| formula | symmetry | system | method | remark | calculated band gap Eg [eV] | observed |
|---|---|---|---|---|---|---|
| ordered Mg0.5Cd0.5S | P3m1 | - | HSE | - | 3.0 | - |
| MoCo2Pt | I4/mmm | at 2.5 GPa | GGA-PBEsol | - | 0.0 | - |
| intermetallic Cr7Ga | I4/mmm | - | GGA-PBEsol | doubtful | 0.0 | - |
| Sn4N | Cmce | - | GGA-PBEsol | - | 0.0 | - |
| rhenium | P63/mmc | - | HSEsol | - | 0.0 | Re (phase not stated): band gap 0 eV (a metal, no gap) |
| In2Ga4AlSb7 (indium gallium aluminum antimonide) | R3m | - | r²SCAN | doubtful: the gap is so narrow that the bands may be crossed or inverted | 0.1 | - |
| ordered Hg0.4Zn0.6Te | I-4m2 | biaxially strained by -1.5% in the (001) plane | r²SCAN | - | 0.6 | - |
| ordered ZrS1.25Se0.5Te0.25 | P3m1 | under 4 GPa | HSE06+D3(BJ) | - | 0.0 | - |
| CFN | I4mm | - | DFT-LDA | - | 6.3 | - |
| pyrite-type SiN2 | - | biaxially strained by +1.2% in the (001) plane | DD-PBE0 | - | 6.8 | - |
| VSn2PtSe8 (vanadium tin platinum selenide) | P3m1 | uniaxial strain ∥ [0001]: -1.6% | rVV10 | - | 0.0 | - |
| C20H14N4 | P-1 | - | evGW0@PBEsol | - | 3.9 | - |
| GeTiO3 | Pm-3m | - | GW (G0W0 from PBE) | doubtful: the step to a band edge, which was taken from another method's bands, may not hold here | 3.1 | - |
| ordered PtSe0.125S0.875 | P1 | uniaxial strain ∥ [010]: -0.8% | HSE | - | 1.2 | - |
| Li2HgGeS3Se | Cm | - | AM05 | - | 1.5 | - |
| VTaSiC3 | P3m1 | -0.5% uniaxial strain along [1-100] | LAK | - | 0.0 | - |
| Zr2MoGe2 | P4/mbm | - | rMS-RPBEl | - | 0.0 | - |
| C4H3Cl2NS | P21/c | - | HSE06+D3(BJ) | - | 4.3 | - |
| Ag2ZnO4 (silver zinc oxide) | Fd-3m | - | HSE12s | doubtful: a missing or small moment may come from starting with too little spin, or none | 0.0 | - |
| μ-Nb7Co6 | - | - | MS-B86bl | - | 0.0 | - |
| C18H10Cl2O2S2 | P-1 | uniaxial strain ∥ [100]: -0.75% | r²SCAN+D3(BJ) | - | 1.4 | unstrained C18H10Cl2O2S2 (P-1): optical gap 2.08 eV (295 K, optical spectroscopy) |
| B2Al5P7 | R3m | - | HSE | - | 1.8 | - |
| Fe3Sn | P63/mmc | spins 120° order | SOGGA | - | 0.0 | - |
| NiAg2Mn2O6 (nickel silver manganese oxide) | R3 | under 6 GPa | r²SCAN+rVV10 | - | 1.6 | - |
| Cu2MoSe4 | I-42m | +1.2% shear strain between [100] and [001] | TASK | - | 1.2 | - |
| BeHg4Te5 | I-4 | +2.4% biaxial strain in the (001) plane, other dimensions held | HSE | - | 0.4 | - |
| intermetallic Fe4CoPd2Ni | I4/mmm | +2.4% biaxial (001) strain at constant perpendicular cell length | DFT-LDA | - | 0.0 | - |
| Lu2Zr2S7 (lutetium zirconium sulfide) | Fd-3m | with the lattice vectors of La2Zr2S7 | HSE | - | 1.5 | - |
| InAl2As3 (indium aluminum arsenide) | Imm2 | uniaxial strain ∥ [001]: +2% | GW (G0W0 from PBE) | - | 1.8 | - |
| BaNbB4 | P6/mmm | - | PBEsol+DMFT | - | 0.0 | - |
| MgY2SiO6 | R-3 | - | DFT-LDA | - | 5.1 | - |
| intermetallic Sc4CoPd2Zn | R-3m | - | HISS+SOC | - | 0.0 | - |